DFT results

Calculations on CdSnSSe (space group Pmm2, no. 25) (under 4 GPa) with r²SCAN+rVV10 yield a lattice constant a of 3.884 Å, a lattice constant b of 4.018 Å, a lattice constant c of 11.32 Å, a density of 6.431 g/cm³, a mean distance to the nearest neighbour of 2.674 Å and a shortest distance from S to its first shell of neighbours of 2.560 Å. Calculations on Sc$_3$Fe$_2$RuSi$_3$ (space group Amm2, no. 38) with DFT-PBEsol yield a lattice constant a of 3.383 Å, a lattice constant b of 11.44 Å, a lattice constant c of 6.713 Å, a density of 5.518 g/cm³, a mean distance to the nearest neighbour of 2.482 Å and a shortest distance from Sc to its first shell of neighbours of 2.616 Å. With HSE06+D3, we obtain for C$_4$Br$_4$S$_3$ (space group P$\bar{1}$, no. 2) a lattice constant a of 8.140 Å, a lattice constant b of 8.332 Å, a lattice constant c of 9.144 Å, a density of 2.793 g/cm³, a mean distance to the nearest neighbour of 1.706 Å and a shortest distance from S to its first shell of neighbours of 1.707 Å. With DFT-PBEsol, we obtain for CrV2MoO6 (space group R3) (-1.6% biaxial strain in the (0001) plane) a lattice constant a of 4.659 Å, a lattice constant c of 15.03 Å, a density of 6.096 g/cm³, a mean distance to the nearest neighbour of 1.941 Å, a shortest distance from Cr to its first shell of neighbours of 1.923 Å and a longest distance from Cr to its first shell of neighbours of 1.984 Å. With DFT-PBEsol, we obtain for BaFe$_2$P$_4$O$_{14}$ (space group C2/c, no. 15) (remark: not the ground state) a lattice constant a of 10.62 Å, a lattice constant b of 10.48 Å, a lattice constant c of 9.752 Å, a density of 3.747 g/cm³, a mean distance to the nearest neighbour of 1.634 Å and a β of the conventional cell of 103.1 °. Experimentally, it has a = 10.586, b = 10.463, c = 9.685 Å (single crystal, 298 K, single-crystal X-ray diffraction, on the paper's own axes). With r²SCAN+D3(BJ), we obtain for TaPtS$_2$Se$_2$ (space group P2/m, no. 10) a lattice constant a of 5.793 Å, a lattice constant b of 3.579 Å, a lattice constant c of 6.097 Å, a density of 7.856 g/cm³, a mean distance to the nearest neighbour of 2.467 Å and a β of the conventional cell of 90.47 °. With DFT-r2SCAN, we obtain for Hf$_6$Co$_4$Cu$_5$Au (space group Amm2, no. 38) (under 8 GPa) a lattice constant a of 6.260 Å, a lattice constant b of 11.49 Å, a lattice constant c of 6.571 Å, a density of 12.80 g/cm³, a mean distance to the nearest neighbour of 2.523 Å and a shortest distance from Cu to its first shell of neighbours of 2.524 Å. Calculations on CoIn$_2$ (space group Fddd, no. 70) with DFT-r2SCAN yield a lattice constant a of 5.160 Å, a lattice constant b of 9.486 Å, a lattice constant c of 17.68 Å, a density of 8.859 g/cm³, a mean distance to the nearest neighbour of 2.656 Å and a shortest distance from Co to its first shell of neighbours of 2.653 Å. Experimentally, it has a = 5.3, b = 9.405, c = 17.858 Å (295 K, X-ray diffraction, on the paper's own axes) and a density of 8.68 g/cm³ (CuMg2 type). With DFT-r2SCAN, we obtain for Hf$_3$Rh$_2$PdAl$_3$ (space group P$\bar{6}$2m, no. 189) a lattice constant a of 7.131 Å, a lattice constant c of 3.454 Å, a density of 10.14 g/cm³, a mean distance to the nearest neighbour of 2.643 Å, a shortest distance from Pd to its first shell of neighbours of 2.534 Å and a longest distance from Pd to its first shell of neighbours of 2.534 Å. With DFT-HSE06, we obtain for Sr$_2$TaNO$_3$ (space group Immm, no. 71) (-1.5% equibiaxial strain in (001)) a lattice constant a of 3.943 Å, a lattice constant b of 3.992 Å, a lattice constant c of 12.77 Å, a density of 6.909 g/cm³, a mean distance to the nearest neighbour of 2.139 Å and a shortest distance from N to its first shell of neighbours of 1.996 Å. Calculations on C$_6$H$_7$N$_3$O$_3$ (space group P2$_1$/c, no. 14) (+0.8% equibiaxial strain in (001)) with r²SCAN+D3(BJ) yield a lattice constant a of 9.099 Å, a lattice constant b of 11.31 Å, a lattice constant c of 6.588 Å, a density of 1.659 g/cm³, a mean distance to the nearest neighbour of 1.130 Å and a shortest distance from N to its first shell of neighbours of 1.028 Å. With DFT-r2SCAN, we obtain for K$_2$MnS$_2$ (space group Ibam, no. 72) a lattice constant a of 6.864 Å, a lattice constant b of 12.67 Å, a lattice constant c of 6.273 Å, a density of 2.402 g/cm³, a mean distance to the nearest neighbour of 2.732 Å and a shortest distance from S to its first shell of neighbours of 2.440 Å. In the lab, it shows a = 6.932, b = 12.636, c = 6.179 Å (diffraction, on the paper's own axes). With DFT-r2SCAN, we obtain for V5Mo (space group P-3m1) a lattice constant a of 4.251 Å, a lattice constant c of 5.220 Å, a density of 7.128 g/cm³ and a mean distance to the nearest neighbour of 2.564 Å. Calculations on diiron silicide (space group P$\bar{6}$2m, no. 189) (under 3 GPa) with DFT-PBEsol yield a lattice constant a of 6.480 Å, a lattice constant c of 2.669 Å, a density of 7.173 g/cm³, a mean distance to the nearest neighbour of 2.350 Å, a shortest distance from Fe to its first shell of neighbours of 2.305 Å and a longest distance from Fe to its first shell of neighbours of 2.669 Å. As measured, Fe2Si (phase not stated) at ambient pressure has a density of 7 g/cm³. With DFT-r2SCAN, we obtain for SnGePb4 (space group P-3m1) (at 1 GPa) a lattice constant a of 4.628 Å, a lattice constant c of 23.49 Å, a density of 7.775 g/cm³, a mean distance to the nearest neighbour of 2.835 Å, a shortest distance from Pb to its first shell of neighbours of 2.732 Å and a longest distance from Pb to its first shell of neighbours of 2.951 Å. Calculations on C4H5BrN2O (space group P-1) (-1% biaxial strain in the (001) plane) with HSE06+D3 yield a lattice constant a of 6.077 Å, a lattice constant b of 6.972 Å, a lattice constant c of 7.704 Å, a density of 2.015 g/cm³, a mean distance to the nearest neighbour of 1.224 Å and a shortest distance from C to its first shell of neighbours of 1.087 Å.